Computed values

| Compound | Symmetry | Case | experiment | Theory | Remark | Highest zone-center phonon frequency [cm⁻¹] |
|---|---|---|---|---|---|---|
| WP | P-6m2 | -1.5% biaxial strain in the (0001) plane | - | DFT (PBE) | without LO-TO splitting | 405 |
| trigonal Al₂SeS | P3m1 | ε_biax = -0.8% in the (0001) plane | - | PBE+D3(BJ) | without LO-TO splitting | 483 |
| rhombohedral SnGeSi₆ | R3m | under biaxial strain of +3.6% in the (0001) plane, other dimensions fixed | - | DFT (PBE) | without LO-TO splitting | 438 |
| C | Fd-3m | -1% biaxial strain in the (111) plane | unstrained C (diamond, Fd-3m): highest zone-centre phonon 1332 cm⁻¹ (single crystal, T2g, Raman) | DFT (PBE) | without LO-TO splitting | 1329 |
| YAlN2 | I41/amd | - | - | r2SCAN meta-GGA | without LO-TO splitting | 659 |
| PbSiCSn | P3m1 | - | - | MACE-MPA-0 (machine-learned potential) | without LO-TO splitting | 708 |
| Ru9Pt | P-6m2 | - | - | PET-MAD-S 1.6 (machine-learned potential) | without LO-TO splitting | 250 |
| NbSe2 | - | sheet, -2.4% biaxial strain in its plane | - | PET-MAD-S 1.6 (machine-learned potential) | without LO-TO splitting | 280 |
| tetragonal Co₂GaAl | P4/mmm | ε_biax = -0.8% in the (100) plane | - | optB88-vdW | without LO-TO splitting | 347 |
| cubic RbBr (rubidium bromide) | Pm3̄m | ε_biax = -2% in the (001) plane | RbBr (Fm-3m): highest zone-centre phonon 88 cm⁻¹ (film, far-infrared transmission) | PBEsol+D3(BJ) | without LO-TO splitting | 99 |
| cubic PdIn | Pm3̄m | ε_biax = +2% in the (001) plane | - | DFT (PBE) | without LO-TO splitting | 129 |
| CaNaO2 | P4/mmm | - | - | SevenNet-0 (machine-learned potential) | without LO-TO splitting | 312 |
| trigonal Ta₂Zr₃MoC₆ | P3m1 | - | - | PET-OMAD-S (machine-learned potential) | without LO-TO splitting | 697 |
| ferroelectric cesium dihydrogen phosphate | - | ε_biax = -2.4% in the (001) plane | unstrained CsH2PO4 (P21): highest zone-centre phonon 2680 cm⁻¹ (80 K, Raman) | r2SCAN meta-GGA | without LO-TO splitting | 2817 |
| trigonal Ga₅AlN₆ | P31m | ε_biax = +0.75% in the (0001) plane | - | DFT (PBE) | without LO-TO splitting | 664 |
| orthorhombic In₄PAs₃ | Pmm2 | ε_biax = +1.2% in the (001) plane | - | GFN1-xTB (tight binding) | without LO-TO splitting | 324 |
| rhombohedral InGaAsSb | R3m | - | - | PET-OMat-S (machine-learned potential) | without LO-TO splitting | 229 |
| AgNbO3 | C2/m | - | - | DFT (PBEsol) | without LO-TO splitting | 732 |
| SrHfP2 | R-3m | at 0.5 GPa | - | DFT (PBEsol) | without LO-TO splitting | 328 |
| orthorhombic BaCaSn₂O₆ | Amm2 | - | - | rigid-ion Morse (force field) | without LO-TO splitting | 787 |
| 1T-tantalum diselenide | - | ε_biax = -2.25% in the (0001) plane | - | r2SCAN+rVV10 | without LO-TO splitting | 277 |
| rhombohedral GaBP₂ | R3m | under biaxial strain of +2% in the (0001) plane, other dimensions fixed | - | PET-OMAD-S (machine-learned potential) | without LO-TO splitting | 700 |
| IrO2 | P42/mnm | +2% uniaxial strain along [001] | unstrained IrO2 (rutile, P42/mnm): highest zone-centre phonon 752 cm⁻¹ (Raman scattering) | DFT-LDA | without LO-TO splitting | 792 |
| tetragonal Ta₂CuAl₅ | P4/mmm | - | - | PET-MAD-S 1.6 (machine-learned potential) | without LO-TO splitting | 365 |
| NaMgHI2 | P2/m | - | - | DFT (PBEsol) | without LO-TO splitting | 1236 |
| CsCl-type AuZn | - | - | - | SevenNet-l3i5 (machine-learned potential) | without LO-TO splitting | 125 |
| hexagonal Ge₃Si₃N₈ | P6̄ | - | - | DFT (PBE) | without LO-TO splitting | 958 |
| cubic CuZr | Pm3̄m | under biaxial strain of +3% in the (111) plane, other dimensions fixed | - | EAM (force field) | without LO-TO splitting | 192 |
| WMoO6 | P4/nmm | +0.5% biaxial strain in the (110) plane | - | PET-MAD-S 1.6 (machine-learned potential) | without LO-TO splitting | 1015 |
| Ca2TiNbO6 | P4/mmm | - | - | DFT (PBEsol) | without LO-TO splitting | 738 |
| hexagonal Ti₆GaBSb | P6̄ | - | - | SevenNet-0 (machine-learned potential) | without LO-TO splitting | 475 |
| trigonal Mn₂PCl | P3m1 | - | - | PET-OMat-S (machine-learned potential) | not the ground state; doubtful: it relaxed to a cell whose proportions differ from the given one's by over 8%; without LO-TO splitting | 367 |